Calculated properties

## TaVO5 (space group Pm), at 1.5 GPa
DFT-r2SCAN results
remark: doubtful
CBM effective mass: 1.42 m₀

## Al₂GaP₂As (space group Imm2), applied [001]–[100] shear of +3%
GFN1-xTB (tight binding) results
wavenumber of the lowest-lying optical phonon at the Brillouin zone centre (negative if imaginary): 82.49 cm^-1

## MnNaO₂ (space group P1̄), (001)-plane biaxial strain: -2%
DFT-PBEsol results
maximum distance from Na to its first-shell neighbors: 2.380 Å
(001) out-of-plane strain: 1.119 %

## ZnAl (space group P6̄m2)
DFT-PBE results
E_f: 0.06 eV/atom

## orthorhombic PbBaO₃, C2/m starting geometry
DFT-r2SCAN results
remark: doubtful: it includes the strain energy of another functional's geometry
E_f: -1.96 eV/atom

## Li4OI2, sheet, +1.5% biaxial strain in its plane
DFT-HSE06 results
calculated energy band gap: 5.36 eV

## SnCuNi₂ (space group Ama2)
LDA (VWN) results
calculated energy band gap: 0.00 eV

## Cu2GaAlO4 (space group P-3m1), +1% biaxial strain in the (0001) plane
MACE-MPA-0 (machine-learned potential) results
volume: 11.0 Å³ per atom

## ZrPdTe2S2 (space group P2/m)
DFT-r2SCAN results
lattice constant a: 6.142 Å
lattice constant b: 3.729 Å
c-axis length: 6.341 Å
density: 5.914 g/cm^3
average distance from each atom to its closest neighbor: 2.605 Å
conventional unit-cell parameter β: 91.65 °

## HgBaO₂ (space group R3̄m), uniaxial strain ε = +2.4% along [11̄00]
HSE06@PBE results
calculated energy band gap: 3.83 eV

## ScAlGa2N4 (space group Pm)
PET-OMat-S (machine-learned potential) results
wavenumber of the lowest-lying optical phonon at the Brillouin zone centre (negative if imaginary): 129.6 cm^-1

## hcp Ag (space group P6₃/mmc), (0001)-plane biaxial strain: -3.6%
GFN1-xTB (tight binding) results
ΔE vs. the undeformed cell: 25.08 meV atom⁻¹
⟨σ_∥⟩ (tension positive): -6.645 GPa

## ordered Ga₀.₅Al₀.₅Sb (space group R3m)
PET-OMAD-S+D3(BJ) (machine-learned potential) results
volume: 27.9 Å³ per atom

## zinc-blende GaN (space group F4̄3m)
MACE-MPA-0 (machine-learned potential) results
estimated Vickers hardness (empirical correlation): 14.78 GPa
aggregate compressional wave velocity V_P: 6.902 km s⁻¹
transverse sound velocity v_t of the polycrystalline aggregate: 4.055 km s⁻¹
Debye temperature derived from elastic moduli: 589.8 K
lab value: Knoop hardness = 1830 kgf/mm² (zincblende); GaN (P63mc): longitudinal speed of sound = 7.799 km/s (single crystal, average of measured single-crystal elastic constants), transverse speed of sound = 4.44 km/s (from the single-crystal elastic constants); GaN (wurtzite, P63mc): Debye temperature = 600 K

## ZrSSe (space group C2/m), uniaxial strain ε = +1.5% along [010]
optB88-vdW results
ΔE vs. the undeformed cell: 1.939 meV atom⁻¹
uniaxial stress σ (positive in tension): 1.668 GPa

## TaPb₂YO₆ (space group P4/mmm), at a pressure of 12 GPa
DFT (LDA) results
volume: 13.3 Å³ per atom

## K2IBr (space group P4/mmm)
DFT-PBE results
remark: doubtful
harmonic mean of the directional hole effective masses: 0.937 m₀

## MgGeN₂ (space group P3m1), (0001)-plane biaxial strain: +0.5%
GW (G₀W₀@PBE) results
calculated energy band gap: 1.22 eV
lab value: MgGeN2 (Pna21): band gap = 4.28 eV (film, optical transmittance)

## PtRh (space group R3̄m)
DFT-PBE results
volume: 14.9 Å³ per atom

## ZrSiC₂ (space group P6₃mc)
PET-MAD-S 1.6+D3(BJ) (machine-learned potential) results
E_f: -0.11 eV/atom

## TiZrMg₂O₆ (space group P4/mmm)
SevenNet-l3i5 (machine-learned potential) results
wavenumber of the lowest-lying optical phonon at the Brillouin zone centre (negative if imaginary): -307.0 cm^-1

## ordered Hf₀.₂₅Zr₀.₇₅O₂ (space group I4̄2m)
PBE0 results
calculated energy band gap: 6.60 eV

## half-Heusler BiNiY (space group F4̄3m), (001)-plane biaxial strain: -1.5%
PET-OMAD-S (machine-learned potential) results
remark: without LO-TO splitting
top zone-centre optical mode: 196 cm^-1

## CuMg₂O₃ (space group Immm)
PW91 results
mean density of states in a window of roughly ±0.2 eV centred on E_F: 0.114 states/eV per atom